Formula  Space group  Case  Functional  Remark  Highest zone-center phonon frequency [cm-1]  measured
wurtzite CuCl  P63mc  -  PW91  without LO-TO splitting  244  CuCl (F-43m): highest zone-centre phonon 173 cm⁻¹ (single crystal, 80 K, Raman)
FeCo2Ni3  C2/m  -  PET-OMat-S (machine-learned potential)  without LO-TO splitting  272  -
rock-salt tin monophosphide  -  uniaxial [001] strain of +4.5%  PBE+D3(BJ)  without LO-TO splitting  163  -
alpha-bismuth triselenide  -  (0001)-plane biaxial strain: +1%  DFT-LDA  without LO-TO splitting  177  Bi2Se3 (R-3m): highest zone-centre phonon 178 cm⁻¹ (at 4 K, by Raman scattering, on a single crystal)
MgGeO2  P4mm  -  rev-vdW-DF2  without LO-TO splitting  655  -
half-Heusler HfPtGe  -  -  DFT (PBE)  without LO-TO splitting  177  -
BaSrRu2O6  Fm-3m  -  SevenNet-0 (machine-learned potential)  without LO-TO splitting  572  -
MgZn2Se3  P3m1  -  r2SCAN meta-GGA  without LO-TO splitting  313  -